Calculated properties

When Cs2Te5 (space group No. 63) is calculated with r2SCAN+rVV10, the calculated density is 5.14 g cm⁻³, the signed distance to the hull of all other phases (positive above) is -16 meV per atom and the cohesive energy is 2.70 eV atom⁻¹.
We ran r2SCAN+DMFT at 600 K with a fixed double counting on L12 FePt3 and found that its magnetic-ion share of the DMFT DOS at the gap edge where that share is smaller (0 if gapless or if a wide band sets the gap) is 0.00 %.
We ran r2SCAN on CaRh5P3 (space group No. 63) and found that its calculated density is 7.64 g cm⁻³, its signed distance to the hull of all other phases (positive above) is 152 meV per atom, its cohesive energy is 5.22 eV atom⁻¹ and its DOS at the Fermi level is 0.32 per eV per atom.
We ran the RPA on the bulk modulus (on r2SCAN's orbitals) on HfTaRe (space group No. 74) and found that its RPA bulk modulus is 214 GPa.
We ran r2SCAN+rVV10 on a (111)-oriented surface of CON6 (carbonyl diazide) (space group No. 62) and found that its surface energy per unit area is 0.13 J/m2.
We ran r2SCAN on a (111)-oriented Cu2TeS surface (space group No. 29) and found that its surface energy per unit area is 0.30 J/m2.
We ran r2SCAN on Mg2AlCr3S8 (space group No. 166) and found that its calculated density is 3.08 g cm⁻³, its signed distance to the hull of all other phases (positive above) is 1 meV per atom and its cohesive energy is 4.22 eV atom⁻¹.
We ran G0W0 from HSE06 on CuV2O6 (copper metavanadate) (space group No. 2) and found that its minimum direct quasiparticle gap within a single spin channel (G_0W_0, HSE06 starting point) is 4.38 eV, its CBM exchange splitting (G0W0, HSE06 starting point) is 0.38 eV, its bandgap from single-shot GW on top of HSE06 is 4.04 eV and its valence band edge spin splitting (HSE06+G0W0) is 0.30 eV.
When NiAs2 (β, rammelsbergite, marcasite type, Pnnm) is measured, the band gap is 0.05 eV (ceramic, approximate thermal gap from 400-500 K data, sintered sample, resistivity versus temperature). We ran HSE06, with r2SCAN's spin-orbit correction on NiAs2 (nickel diarsenide) (space group No. 15) and found that its calculated band-gap energy (E_g) in the PV cell is 1.19 eV.
We ran r2SCAN on IrB (iridium monoboride) (space group No. 187) and found that its calculated energy gap is 0.00 eV.
We ran r2SCAN on Co13Pt3 (space group No. 38) and found that its site magnetic moment (max.) is 2.01 μB, its spontaneous magnetization is 1.56 T, its unsigned degree of spin polarisation at E_F is 64 % and its energy change from FM to the most stable non-FM ordering is 68.8 meV per magnetic atom.
We ran r2SCAN on Sr5Sn3 (space group I4/mcm) and found that its formation energy per atom is -0.76 eV atom⁻¹.
We ran r2SCAN on W3Fe (space group No. 123) (remark: the magnetic order is undecided) and found that its net spin moment is 0.67 μB/atom.
When CuFeO3 (space group No. 148) is calculated with HSE06, the formation energy per atom is -1.01 eV atom⁻¹.
We ran r2SCAN on ilmenite-type magnesium metatitanate and found that its shear modulus μ is 95 GPa and its E is 242 GPa.
We ran r2SCAN+rVV10 on CaPbTe2 (space group No. 166) and found that its atomic volume is 33.4 Å^3/atom.
We ran r2SCAN on Al4SiO8 (space group No. 4) and found that its net spin moment is 0.00 μB/atom.
As measured, Fe3Ge (P63/mmc) has a volume of 12.21 Å³/atom (diffraction). We ran r2SCAN on D019 Fe3Ge (space group No. 194) and found that its atomic volume is 12.3 Å^3/atom.
When YCu2O4 (space group No. 15) is calculated with r2SCAN+U, the formation energy per atom is -1.93 eV atom⁻¹.
We ran r2SCAN+U on Ca2FeAlO5 (tetracalcium aluminoferrite) (space group No. 46) and found that its calculated energy gap is 2.27 eV.
When Fe5Ga (space group No. 65) is calculated with r2SCAN, the shear modulus μ is 60 GPa and the E is 160 GPa.
We ran r2SCAN on MnGa4 (space group No. 58) and found that its atomic volume is 18.2 Å^3/atom.
Experiment gives Fe3Ga (Fm-3m) an ordered moment of 2.18 μB (for Fe, 298 K, site D). When D03 Fe3Ga is calculated with r2SCAN, the site magnetic moment (max.) is 2.71 μB, the spontaneous magnetization is 1.84 T, the unsigned degree of spin polarisation at E_F is 72 % and the energy change from FM to the most stable non-FM ordering is 113 meV per magnetic atom.
When a (110)-oriented TiVN surface (space group No. 31) is calculated with r2SCAN, the work function Φ is 3.15 eV.